At the r²SCAN+rVV10 level, monoclinic Na2ZnSnS4 (space group Pc) (spin polarisation off) shows a volume of 24.3 Å³ per atom.

At the r²SCAN level, Sr4CdSi7 (space group R3) shows a volume of 24.4 Å³ per atom.

At the r²SCAN+U level, orthorhombic NiPdO2 (space group Pmna) shows a volume of 11.8 Å³ per atom.

Experiment gives CdS (P63mc) a volume of 25.12 Å³/atom (diffraction). According to r²SCAN+rVV10, wurtzite CdS (space group P63mc) has a volume of 25.0 Å³ per atom.

According to r²SCAN+U, Cs7TlNi8Cr12O48 (space group R3) has a volume of 14.8 Å³ per atom.

According to r²SCAN+rVV10, orthorhombic RhAsSe (space group Pmn21) has a volume of 18.1 Å³ per atom.

In the lab, ZnGeAs2 (I-42d) shows a volume of 22.40 Å³/atom (diffraction). According to r²SCAN+rVV10, tetragonal zinc germanium arsenide (ZnGeAs2) (space group P-4m2) has a volume of 22.2 Å³ per atom.

According to r²SCAN, triclinic Li2TiS3 (space group P-1) has a volume of 16.4 Å³ per atom.

At the r²SCAN+rVV10 level, cubic Zn4Te3Se (space group P-43m) shows a volume of 26.6 Å³ per atom.

At the r²SCAN+rVV10 level, tetragonal CdZn(CN2)2 (space group I-42d) shows a volume of 14.5 Å³ per atom.

According to r²SCAN, hexagonal YbCo2Al9 (space group P6/mmm) has a volume of 16.8 Å³ per atom.

At the r²SCAN level, PbBi6S4 (space group R-3m) shows a volume of 30.4 Å³ per atom.

According to r²SCAN+rVV10, 1T-VSe2 (space group P-3m1) has a volume of 20.6 Å³ per atom.

According to r²SCAN+rVV10, orthorhombic HgGeS (space group Cmc21) has a volume of 24.4 Å³ per atom.

At the r²SCAN+rVV10 level, orthorhombic BaSr2AlP3 (space group Cmce) shows a volume of 27.8 Å³ per atom.

According to r²SCAN, monoclinic MgZnCl4 (space group P21/c) has a volume of 23.8 Å³ per atom.